Simulation summary

| Formula | Symmetry | Functional | Remark | Result | experiment |
|---|---|---|---|---|---|
| superfluorous phase B (Mg₁₀Si₃O₁₄F₄) | - | DFT-HSE06 | - | computed least direct gap 6.99 eV; computed band gap with spin-orbit coupling 6.96 eV | - |
| Fr2PuO2Cl4 | C2/m | DFT-HSE06 | - | computed least direct gap 2.88 eV | - |
| Ra3TeSe2 | P-3m1 | DFT-HSE06 | - | computed least direct gap 2.86 eV; computed band gap with spin-orbit coupling 2.39 eV; computed least direct gap with spin-orbit coupling 2.59 eV | - |
| Rb2NaPuOF5 | I4mm | DFT-HSE06 | - | computed least direct gap 3.67 eV | - |
| Co₃Cr(PO₄)₄ | Pm | DFT-HSE06 | - | computed least direct gap 2.43 eV | - |
| Na2HoSbS4 | P2/m | DFT-HSE06 | 4f levels left out | computed least direct gap 2.28 eV; computed band gap with spin-orbit coupling 2.04 eV; computed least direct gap with spin-orbit coupling 2.23 eV | - |
| CuAsS₂ | Pna2₁ | DFT-HSE06 | - | computed least direct gap 1.12 eV; computed band gap with spin-orbit coupling 1.11 eV | - |
| Ba3GaAs3 | Pnma | DFT-HSE06 | - | computed least direct gap 0.86 eV; computed band gap with spin-orbit coupling 0.80 eV | - |
| rhombohedral BaBiO₃ | R-3 | GW (G₀W₀@r2SCAN) | - | computed least direct gap 1.83 eV; quasiparticle weight at valence top 0.73; quasiparticle weight at conduction bottom 0.76; computed band gap with spin-orbit coupling 0.73 eV; computed least direct gap with spin-orbit coupling 1.78 eV | - |
| Tl₂MoF₅ | C2/c | r2SCAN+U | - | computed least direct gap 3.06 eV; computed band gap with spin-orbit coupling 2.82 eV | - |
| P15H | P-1 | DFT-HSE06 | - | computed least direct gap 2.38 eV; computed band gap with spin-orbit coupling 2.12 eV | - |
| LiBiCu₂O₄ | P4/nmm | r2SCAN+U | - | computed least direct gap 1.59 eV; computed band gap with spin-orbit coupling 1.45 eV | - |
| Nd₅Cu₅O₁₃ | P2/m | DFT-HSE06 | 4f levels left out | computed least direct gap 0.62 eV | - |
| KLiTiO₃ | Cmcm | DFT-HSE06 | - | computed least direct gap 5.29 eV; computed band gap with spin-orbit coupling 5.17 eV | - |
| C38H18O12S2 | P-1 | DFT-HSE06 | - | computed least direct gap 2.47 eV; computed band gap with spin-orbit coupling 2.41 eV | - |
| C₁₂H₈Br₂HgN₄ | P-1 | r2SCAN+rVV10 | - | computed least direct gap 3.39 eV; computed band gap with spin-orbit coupling 3.27 eV | - |
| C₁₂H₁₀N₂PtS₂ | C2/c | DFT-HSE06 | - | computed least direct gap 1.51 eV; computed band gap with spin-orbit coupling 1.52 eV; computed least direct gap with spin-orbit coupling 1.52 eV | - |
| Ba₉As₄S₁₅ | R3m | DFT-HSE06 | - | computed least direct gap 2.92 eV; computed band gap with spin-orbit coupling 2.74 eV | - |
| Cu₂CdO₃ | Pmmn | DFT-HSE06 | - | computed least direct gap 2.95 eV | - |
| AuCrS₂ | R3m | DFT-HSE06 | - | computed least direct gap 2.25 eV; computed band gap with spin-orbit coupling 1.64 eV | - |
| CaAcInBr₆ | P-31c | r2SCAN+rVV10 | - | computed least direct gap 3.63 eV; computed band gap with spin-orbit coupling 3.55 eV | - |
| Na₅CoO₂S | P4/mmm | DFT-HSE06 | - | computed least direct gap 2.77 eV | - |
| BaS₃ | P-42₁m | GW (G₀W₀@r2SCAN) | - | computed least direct gap 3.03 eV; quasiparticle weight at valence top 0.77; quasiparticle weight at conduction bottom 0.79; computed band gap with spin-orbit coupling 3.01 eV; computed least direct gap with spin-orbit coupling 3.01 eV | BaS3 (P-421m): optical gap = 2.6 eV (give or take 0.1, at room temperature, from a Tauc plot of transmittance, on a polycrystalline film), band gap = 2.51 eV (nanostructure, diffuse reflectance) |
| NaLiSb₂S₄ | C2 | DFT-r2SCAN | - | computed least direct gap 1.02 eV; computed band gap with spin-orbit coupling 0.89 eV | - |
| Ag₂CdSnSe₄ | I-42m | DFT-HSE06 | - | computed least direct gap 0.71 eV; computed band gap with spin-orbit coupling 0.62 eV; computed least direct gap with spin-orbit coupling 0.62 eV | - |
| Na₂SeS₃ | P2₁/c | DFT-r2SCAN | - | computed least direct gap 2.08 eV | - |
| KTl₂AsCl₆ | R-3 | DFT-HSE06 | - | computed least direct gap 4.43 eV; computed band gap with spin-orbit coupling 4.11 eV; computed least direct gap with spin-orbit coupling 4.33 eV | - |
| high cristobalite (SiO₂) | - | GW (G₀W₀@r2SCAN) | - | computed least direct gap 9.31 eV; quasiparticle weight at valence top 0.83; quasiparticle weight at conduction bottom 0.90 | SiO2 (P42/mnm): optical gap = 8.75 eV (single crystal, 290 K, optical absorption threshold) |
| Rb₂Gd₄Ag₄S₉ | C2/m | DFT-r2SCAN | - | computed least direct gap 1.88 eV | - |
| C₁₂H₈CuI₂N₂O₄ | P2₁/c | DFT-HSE06 | - | computed least direct gap 3.40 eV; computed band gap with spin-orbit coupling 3.35 eV | - |
| Li₂Fe₂TiO₅ | P1 | DFT-HSE06 | - | computed least direct gap 2.10 eV | - |
| SrMnO2I | Cmcm | DFT-HSE06 | - | computed least direct gap 3.58 eV; computed band gap with spin-orbit coupling 3.43 eV | - |